SG4 run on MgLaCuGa2 (space group I-4m2), (100) surface, 8.5 Å film (remark: doubtful: it includes the strain energy of another functional's geometry) finished: surface energy γ = 1.18 J/m^2
r2SCAN run on Ru2Rh2Co3 (space group R3m), (11-20) surface, 3.9 Å film (remark: doubtful) finished: E_vac − EF = 4.37 eV
SOGGA11 run on AgAl4 (space group I4/m) finished: N(E) within ~0.4 eV of EF = 0.375 states/eV per atom
PBEsol run on Fr2TlAlF6(110) (space group Fm-3m), 6.4 Å thick layer finished: CBM depth below vacuum = 1.78 eV
HSE06 run on ZrIrCu(100) (space group Cmcm), 8.4 Å thick layer (remark: doubtful: it includes the strain energy of another functional's geometry) finished: surface energy γ = 2.04 J/m^2
PBEsol run on FeBi2SnO6(010) (space group P2_1/c), 6.0 Å thick layer finished: magnetization M = 0.40 μ_B/atom
rev-vdW-DF2 run on Ti3TaC2N2(11-20) (space group R-3m), 7.6 Å thick layer (remark: doubtful: it includes the strain energy of another functional's geometry) finished: surface energy γ = 3.47 J/m^2
r2SCAN run on YFePdSi2 (space group I-4m2), (100) surface, 7.9 Å film (remark: doubtful) finished: E_vac − EF = 4.21 eV
r2SCAN run on Sr2Ni3 (space group Immm), (100) surface, 6.3 Å film finished: N(E) within ~0.2 eV of EF = 1.023 states/eV per atom
TASK run on ZrPd2In, film with its surfaces parallel to the (110) planes, thickness ≈ 7 Å, Al substituted for the outermost In finished: E_vac − EF = 3.86 eV
PET-MAD-S 1.6 (machine-learned potential) run on WCuAl(0001) (space group P3_112), 6.4 Å thick layer finished: surface energy γ = 1.77 J/m^2
PBEsol run on ZrAgZn2 (space group P4/mmm) finished: N(E) within ~0.4 eV of EF = 0.547 states/eV per atom
HSE06 run on L12 NbIr3, substitutional Si impurity at the Ir site, 1/24 substitution finished: N(E) within ~0.4 eV of EF = 0.259 states/eV per atom
HSE06 run on PdAuAgIn(100) (space group I-4m2), 4.2 Å thick layer (remark: doubtful: it includes the strain energy of another functional's geometry) finished: surface energy γ = 0.92 J/m^2
r2SCAN run on MgTe (space group F-43m) finished: mean atomic volume = 33.7 Å^3/atom [lab value: MgTe (P63mc): volume = 32.42 Å³/atom (diffraction)]
r2SCAN run on MgPd2Cu (space group I4/mmm) finished: N(E) within ~0.4 eV of EF = 0.229 states/eV per atom
HSE06 run on WRh3 (space group Pmmn) finished: computed E_gap = 0.00 eV
PBEsol run on Mn3Al2B2(100) (space group Cmmm), 7.1 Å thick layer (remark: doubtful) finished: N(E) within ~0.2 eV of EF = 0.634 states/eV per atom, maximum spin magnetic moment on a single atom = 3.614 μ_B
HSE06 run on rock salt HfC (space group Fm-3m), substitutional Re impurity at the Hf site, 1/16 substitution finished: substitution energy E_sub = 3.52 eV
PBEsol run on Pb4SnS5(11-20) (space group R-3m), 6.2 Å thick layer finished: mean NN distance = 2.617 Å, slab thickness between the outermost nuclei = 4.040 Å, shortest nearest-neighbor distance = 2.416 Å
r2SCAN+rVV10 run on Ir3Co4(11-20) (space group R-3m), 6.6 Å thick layer finished: magnetization M = 1.31 μ_B/atom
PBEsol run on YRuZn4 (space group F-43m), neutral Y-on-Zn antisite, 24-atom cell, from the pure elements finished: formation energy = 1.75 eV
HSE06 run on ordered In0.25Ga0.25Al0.5N (space group Amm2), neutral In vacancy, pure-element reservoirs, 32-atom supercell (remark: doubtful: it includes the strain energy of another functional's geometry) finished: formation energy = 5.89 eV
PBEsol run on PaCl4(001) (space group I4_1/amd), 7.5 Å thick layer finished: surface energy γ = 0.12 J/m^2